DFT results

compound & symmetry & system & functional & remark & magnetic moment per atom [μ_B/atom] & experimental value \\
\hline
TiVO4 & I-4m2, #119 & biaxial ε∥ = +1.2%, (001) plane & DFT-LDA & - & 0.14 & - \\
RuCo & R-3m & - & GGA-PBEsol & not the ground state & 0.49 & - \\
CsLiCoF4 & P4/mmm, #123 & - & PBEsol+U & - & 0.00 & - \\
Ba2TiRuO6 & P4/mmm, #123 & - & r2SCAN+rVV10 & doubtful & 0.20 & - \\
VAsF & Cmmm, #65 & - & LDA+U & not the ground state & 0.76 & - \\
LiCNi3 & Pm-3m, #221 & - & WC & - & 0.00 & - \\
Gd2Rh5C4 & Fmmm & - & PBE+U & - & 1.37 & - \\
CoNiSi & F-43m, #216 & - & GGA-PBE & - & 0.46 & - \\
Co4InGa & P-6m2, #187 & - & GGA-PBEsol & - & 0.64 & - \\
rutile VO2 & P42/mnm & - & PBEsol+U & - & 0.33 & - \\
Fe2OSe & R-3m, #166 & - & revPBE & not the ground state & 1.82 & - \\
Ti2MoFe & P2/m, #10 & ε_[001] = -1%, uniaxial & GGA-PBE & - & 0.09 & - \\
Sb2CoNiO6 & P4mm & - & BLYP & - & 0.11 & - \\
ilmenite-type MnSnO3 & - & biaxial ε∥ = +1.5%, (0001) plane & GGA-PBE & - & 0.00 & - \\
MnCoCuPb & F-43m, #216 & - & r2SCAN meta-GGA & - & 1.40 & - \\
VCo2NiSi2 & Pmc21, #26 & biaxial ε∥ = +0.8%, (001) plane & GGA-PBE & - & 0.32 & - \\
HfFe2 & Fd-3m, #227 & - & r2SCAN meta-GGA & - & 1.17 & saturation moment per atom 1.12 μB (4.2 K, saturation magnetization) \\
VS2 & - & free-standing 2D crystal, biaxial in-plane strain ε = -1.2% & r2SCAN meta-GGA & doubtful & 0.22 & - \\
LaYV2O6 & Pmn21, #31 & applied [001]–[100] shear of +4.5% & GGA-PBEsol & - & 0.40 & - \\
Fe2V2O7 & Fdd2, #43 & - & PBE+U & - & 0.73 & - \\
CoNiAl2 & P2/m & - & GGA-PBEsol & - & 0.16 & - \\
CoFe & Cmmm, #65 & uniaxially strained by +1% along [001], zero transverse strain & vdW-DF & - & 2.14 & unstrained Fe0.5Co0.5 (Pm-3m): saturation moment per atom 2.42 μB (magnetization) \\
Mg6MnNiO8 & P4/mmm, #123 & - & PBE+U & - & 0.19 & - \\
Ni4AlGe & Pmc21, #26 & - & GGA-PBE & - & 0.00 & - \\
MnFe6Pt2Pd & P4mm, #99 & - & GGA-PBEsol & - & 1.66 & - \\
NiBr2 & R-3m, #166 & biaxial ε∥ = +2.4%, (0001) plane & DFT-LDA & - & 0.67 & - \\
MnPd2 & Pnma, #62 & biaxial ε∥ = +2%, (001) plane & r2SCAN meta-GGA & - & 0.00 & - \\
FeCoMn2 & F-43m, #216 & biaxial ε∥ = +2%, (111) plane & GGA-PBE & - & 1.71 & - \\
Cs2TlNiF6 & Fm-3m, #225 & - & GGA-PBE & - & 0.10 & - \\
MnMoN2 & P-6m2, #187 & at 6 gigapascals & HSEsol & - & 0.00 & - \\
Mn3CuV4O12 & R-3 & - & PBE+U & - & 0.90 & - \\
TiRuFe2O6 & R3, #146 & - & PBE+U & - & 0.00 & - \\